First-principles data

Compound, Space group, System, Theory, Remark, Result, experiment
cubic carbon, #227, "(110) face, hydrogen-terminated film, 3.8 Å thick", GLLB-SC, -, theoretical band gap 6.28 eV, "bulk C (diamond, Fd-3m): band gap = 5.5 eV"
ruthenium, -, "(10-10) face, thickness t = 11.6 Å", GGA-PBE, -, theoretical band gap 0.00 eV, "bulk Ru (hexagonal, P63/mmc): band gap = 0 eV (a metal, no gap)"
Si6Ge3CSn2, P1, "neutral C-on-Si antisite (site 5 of 6), 36-atom cell, from the pure elements", r²SCAN, doubtful: it includes the strain energy of another functional's geometry, defect formation energy 3.21 eV, -
GdN, Fm-3m, "(001) surface, 15.0 Å film", GGA-PBE, -, mean distance to the nearest neighbour 2.406 Å; distance between the film's outermost nuclei 12.34 Å; shortest distance between two atoms 2.358 Å, -
GaAl5P2As4, Cm, "(010) surface, 18.0 Å film", TPSS, doubtful: it includes the strain energy of another functional's geometry, surface energy 0.82 J/m², -
rhombohedral SnSb2Se2Te2, #160, "free-standing 2D crystal, 1L", PBE+D3(BJ), doubtful, ionization potential 5.02 eV, -
CsCl-type ScCu, -, "Sc_Cu^× defect, 32-atom simulation cell", GGA-PBE, -, density of states within about 0.4 eV of the Fermi level 0.928 states/eV per atom, -
Sc2InAlN4, Pmmm, "neutral In vacancy, 32-atom cell, from the pure elements", GGA-PBE, -, defect formation energy 3.12 eV, -
B20 MnSi, P213, "neutral Si-on-Mn antisite, 32-atom cell, Mn-rich", GGA-PBEsol, -, defect formation energy 2.74 eV, -
orthorhombic TiMo, #65, "(010) face, thickness t = 9.3 Å", r²SCAN, -, work function 4.68 eV, -
TiGeSi, P21/c, "(010) surface, 7.3 Å film", r²SCAN, doubtful: it includes the strain energy of another functional's geometry, surface energy 1.89 J/m², -
PbI2, P42/mnm, -, GGA-PBEsol, -, energy of formation -0.78 eV per atom, "PbI2 (trigonal, P-3m1): formation enthalpy = -175.5 kJ/mol, or -0.6063 eV/atom (298 K)"
orthorhombic lithium metagermanate, #36, "(100) face, thickness t = 4.8 Å", GGA-PBEsol, -, ionization potential 6.11 eV, -
tetragonal Ti2PtAu, #123, -, GGA-PBEsol, -, density of states within about 0.4 eV of the Fermi level 1.107 states/eV per atom, -
rhombohedral ordered PbS0.5Se0.5, #166, "As_S defect, site fraction 1/7", r²SCAN, doubtful: it includes the strain energy of another functional's geometry, substitution energy 1.88 eV, -
tetragonal ditantalum silicide, #140, -, revPBE, doubtful: it includes the strain energy of another functional's geometry, energy of formation -0.51 eV per atom, formation enthalpy = -30.7 kcal/mol (tetragonal)
cubic NiMg, #221, "(110) face, thickness t = 12.8 Å", r²SCAN+rVV10, -, work function 4.04 eV, -
monoclinic Hg2TeO4, #13, -, GGA-PBEsol, doubtful: it includes the strain energy of another functional's geometry, energy of formation -0.40 eV per atom, -
trigonal VMoN2, #164, "(10-10) face, thickness t = 9.7 Å", r²SCAN, -, theoretical band gap 0.00 eV, -
orthorhombic chromium tetraboride, #71, "(110) face, thickness t = 9.7 Å", GGA-PBEsol, -, work function 5.34 eV, -
L12 PdNi3, Pm-3m, "(111) surface, 6.3 Å film", MEAM (force field), -, surface energy 1.50 J/m², -
SiO2, -, "(110) film, about 12 Å thick, with Se for the outermost O", r²SCAN, -, electron affinity 3.75 eV, -
trigonal ZrTaCN, #156, "Va_Ta^× defect, 36-atom supercell, elemental reference states", PET-MAD-S 1.6 (machine-learned potential), -, defect formation energy 5.07 eV, -
CoTi, -, "(110)-oriented film, t ≈ 12 Å, outermost Ti atoms replaced with Al", GGA-PBEsol, -, density of states within about 0.2 eV of the Fermi level 0.813 states/eV per atom; spin polarisation near the Fermi level 8.71 %; largest spin moment on one atom 0.331 μB, -
orthorhombic WRuO4, #65, "(010) face, thickness t = 6.8 Å", vdW-DF-C09, -, density of states within about 0.2 eV of the Fermi level 0.546 states/eV per atom, -
NaNbO3, R3c, "(11-20) surface, 11.0 Å film", HSE06@PBE, -, theoretical band gap 4.42 eV, bulk NaNbO3 (Pbcm): band gap = 3.28 eV (approximate)
tetragonal silicon diselenide, #122, -, PBE+D3, doubtful: it includes the strain energy of another functional's geometry, energy of formation -0.42 eV per atom, "SiSe2 (Ibam): formation enthalpy = -180 kJ/mol (298 K, thermochemical tables)"
In3Ga2N5, Cm, "Zr substituting for In (site 1 of 3), 1 in 9", GGA-PBEsol, -, substitution energy -2.79 eV, -
rhombohedral ZnGeBr6, #146, "free-standing 2D crystal, thickness of 2 layers", LDA, -, ionization potential 7.09 eV, -
tetragonal ordered AlSb0.5As0.25P0.25, #111, -, GGA-PBEsol, doubtful: it includes the strain energy of another functional's geometry, energy of formation -0.26 eV per atom, -
rhombohedral indium monotelluride, #160, "free-standing 2D crystal, thickness of 2 layers", MACE-MPA-0+D3(BJ) (machine-learned potential), -, cleavage energy 0.30 J/m², -
scheelite-type calcium molybdate, #88, "(001) face, thickness t = 5.8 Å", GGA-PBE, -, ionization potential 7.44 eV, -